According to PBEsol, rock-salt NaBr in Fm-3m (remark: without LO-TO splitting) has a highest Γ-point phonon frequency of 136 1/cm. In experiments on NaBr (Fm-3m), the highest zone-centre phonon is 135 cm⁻¹ (film, far-infrared transmission).
According to r²SCAN, VRh3 in Pm-3m (-1.5% uniaxial strain along [111]) (remark: without LO-TO splitting) has a highest Γ-point phonon frequency of 244 1/cm.